First-principles data

At the DFT (r2SCAN) level, V4AlS8 in F-43m (remark: doubtful: the cells may be in different spin or electronic states, so their differences needn't come from the stated change) shows a cell parameter a of 9.634 Å. In the lab, it shows a = 9.656 Å (X-ray powder diffraction).

According to DFT-PBEsol, a (100) film of Ti2Al3 (about 8 Å thick ({110} on the underlying cubic axes)) has an average DOS within approximately ±0.2 eV of the Fermi level of 0.821 states/eV per atom.

According to SG4, a Pt dopant on a Ni site (PtNi) in In₃Ni₂ in P3̄m1 (sublattice concentration 1/12) has an average DOS within approximately ±0.4 eV of the Fermi level of 0.344 states/eV per atom.

At the r2SCAN+rVV10 level, Mg6Si2N in Fm-3m shows a theoretical bandgap of 0.00 eV.

At the DFT (r2SCAN) level, a (100)-oriented IrO₄Ta surface in C2/m (11.9 Å slab) shows an ionization potential (IP) of 6.55 eV.

According to PBEsol+DMFT, the neutral Fe vacancy (VFe) (3-fold site) in BiFe₂O₆Sn in R3 (40 atoms/cell) (remark: not the ground state) has a highest long-lived on-site d-electron moment in the paramagnetic (PM) phase of 4.763 Bohr magnetons and a largest instantaneous d-electron local moment of 4.785 Bohr magnetons.

At the DFT (LDA) level, neutral W on the S site (WS) in S₂Se₆TaW₃ in Pmm2 (24 atoms/cell) shows an average DOS within approximately ±0.4 eV of the Fermi level of 0.141 states/eV per atom.

At the LDA (VWN) level, SiTeV in P4/nmm shows a theoretical bandgap of 0.00 eV.

According to WC, a C dopant on an O site (CO) in plattnerite (O₂Pb) (sublattice concentration 1/16) has an energy of substitution of 6.58 eV.

At the hybrid DFT (HSE06) level, the (11-20) surface of CaPtP in P-6m2 (10.0 Å film) (remark: doubtful) shows an average DOS within approximately ±0.2 eV of the Fermi level of 0.259 states/eV per atom.

According to SG4, the neutral La vacancy (VLa) (site 3 of 5) in La₁₂ScY₃ in P4/mmm (32 atoms/cell) has an average DOS within approximately ±0.4 eV of the Fermi level of 1.560 states/eV per atom.

At the SevenNet-l3i5 (machine-learned potential) level, Cu₂Ir₂O₃S₃ in Cm shows a Voigt–Reuss–Hill shear modulus of 17.33 GPa, a VRH Young's modulus of 48.19 GPa, a highest zone-center phonon frequency of the computed cell of 569.3 cm⁻¹, a ν (Hill average) of 0.390, an isotropic aggregate VP of 3.674 km s⁻¹ and a polycrystalline transverse sound velocity of 1.560 km s⁻¹.

According to hybrid DFT (HSE06), a (110)-oriented Al₅Rh₄Ti surface in P4/mmm (6.3 Å slab) has an average DOS within approximately ±0.2 eV of the Fermi level of 0.469 states/eV per atom.

According to AM05, pyrite-type O₂Sn has a theoretical maximum bandgap in the neighbourhood of the Fermi energy of 0.420 eV and a theoretical energy gap between occupied and unoccupied states of 0.420 eV. Experiment gives O2Sn (rutile, P42/mnm) a band gap of 3.6 eV (direct, low temperature).

According to hybrid DFT (HSE06), N substituting for O (site 5 of 5) in NaTePO5 in P-1 (1 in 20) has an energy of substitution of 4.83 eV.

According to DFT-PBEsol, a (001)-oriented Co₃Si surface in Cmcm (10.9 Å slab) has a theoretical bandgap of 0.00 eV. In the lab, bulk Co3Si (phase not stated) shows a band gap of 0 eV (metallic, no gap).